Calculations on Mn3Co4Ga (R-3m) with DFT-r2SCAN yield an average volume per atom of 12 Å³/atom.
With r²SCAN+rVV10, we obtain for rhombohedral I1 Mo3 S3 (R$\bar{3}$, rhombohedral) an average volume per atom of 20 Å³/atom.
Calculations on hexagonal Ca1 Ni2 Si1 (P6$_{3}$/mmc, hexagonal) with r²SCAN+rVV10 yield an average volume per atom of 17 Å³/atom. In the lab, it shows a volume of 17.16 Å³/atom (diffraction).
With DFT-r2SCAN, we obtain for hexagonal As1 S1 Ti2 (P$\bar{6}$m2, hexagonal) an average volume per atom of 16 Å³/atom.
With r²SCAN+rVV10, we obtain for rhombohedral Hg2 Se1 Te1 (R3m, rhombohedral) an average volume per atom of 32 Å³/atom.
With r²SCAN+rVV10, we obtain for triclinic N2 Sc1 W1 (P$\bar{1}$, triclinic) an average volume per atom of 10 Å³/atom.
Calculations on trigonal Li2 Mo2 O9 Zn2 (P$\bar{3}$c1, trigonal) with DFT-HSE06 yield an average volume per atom of 11 Å³/atom.
With DFT-r2SCAN, we obtain for rhombohedral Al1 N1 Zr6 (R$\bar{3}$, rhombohedral) an average volume per atom of 20 Å³/atom.
With DFT-r2SCAN, we obtain for tetragonal S1 Se2 Te1 Zn4 (I$\bar{4}$2m, tetragonal) an average volume per atom of 23 Å³/atom.
Calculations on hexagonal Al1 C3 Hf4 (P6$_{3}$/mmc, hexagonal) with DFT-r2SCAN yield an average volume per atom of 15 Å³/atom.
With DFT-HSE06, we obtain for tetragonal Ag2 Ge1 Se4 Sr1 (I$\bar{4}$, tetragonal) an average volume per atom of 29 Å³/atom.
With DFT-r2SCAN, we obtain for LiCd2GaS4 (Pmn21) an average volume per atom of 23 Å³/atom.
With DFT-r2SCAN, we obtain for triclinic Ge1 La27 Pt17 (P1, triclinic) an average volume per atom of 28 Å³/atom.
With DFT-r2SCAN, we obtain for monoclinic Na2 Ni1 O4 Pb1 (P2/m, monoclinic) an average volume per atom of 12 Å³/atom.
With B3LYP, we obtain for monoclinic Hf3 O8 Sr2 (C2/m, monoclinic) an average volume per atom of 16 Å³/atom.
With r²SCAN+U, we obtain for orthorhombic B1 Mn3 O5 (Pbam, orthorhombic) an average volume per atom of 10 Å³/atom. When it is measured, the volume is 9.74 Å³/atom (diffraction).
Calculations on tetragonal As1 Se1 Tl2 (P4/mmm, tetragonal) with DFT-r2SCAN yield an average volume per atom of 26 Å³/atom.
Calculations on tetragonal lithium metaborate with DFT-HSE06 yield an average volume per atom of 7 Å³/atom. Experimentally, LiBO2 (P21/c) has a volume of 9.26 Å³/atom (diffraction).
Calculations on tetragonal Sn1 Ti2 (I4/mcm, tetragonal) with DFT-r2SCAN yield an average volume per atom of 20 Å³/atom. In experiments on Sn1 Ti2 (P63/mmc), the volume is 17.81 Å³/atom (diffraction).
Calculations on monoclinic Bi3 Sb1 Te2 (C2/c, monoclinic) with r²SCAN+rVV10 yield an average volume per atom of 33 Å³/atom.
Calculations on tetragonal H1 Ni8 Ti8 (P4/mmm, tetragonal) (no spin) with DFT-r2SCAN yield an average volume per atom of 13 Å³/atom.
With optB86b-vdW, we obtain for hexagonal Mn3 N1 (P6$_{3}$22, hexagonal) an average volume per atom of 10 Å³/atom.
With DFT-HSE06, we obtain for tetragonal Be1 Cu2 Ge1 Te4 (I$\bar{4}$, tetragonal) an average volume per atom of 26 Å³/atom.
Calculations on Ta2W5 (R-3m) with DFT-r2SCAN yield an average volume per atom of 16 Å³/atom.
With DFT-r2SCAN, we obtain for orthorhombic Au2 P2 Pb1 (Cmcm, orthorhombic) an average volume per atom of 21 Å³/atom. As measured, it has a volume of 20.64 Å³/atom (diffraction).
With DFT-r2SCAN, we obtain for MnCo7Si16 (Fm-3m) (no spin) an average volume per atom of 13 Å³/atom.
With DFT-HSE06, we obtain for triclinic Ca16 F7 I1 N8 (P$\bar{1}$, triclinic) an average volume per atom of 17 Å³/atom.
With r²SCANh, we obtain for tetragonal Bi1 O32 V8 Y7 (I$\bar{4}$, tetragonal) an average volume per atom of 12 Å³/atom.
Calculations on 3R-NbS2 (R3m) (no spin) with r²SCAN+D4 yield an average volume per atom of 20 Å³/atom.
With DFT-r2SCAN, we obtain for perovskite SmRhO$_{3}$ an average volume per atom of 12 Å³/atom. In the lab, it shows a volume of 11.81 Å³/atom (294 K, diffraction).
Calculations on BaSc2Si3O10 (P21/m) with DFT-r2SCAN yield an average volume per atom of 12 Å³/atom. Experiment gives it a volume of 12.37 Å³/atom (diffraction).
With revTPSS, we obtain for triclinic Ni7 Pt1 Si8 (P$\bar{1}$, triclinic) an average volume per atom of 12 Å³/atom.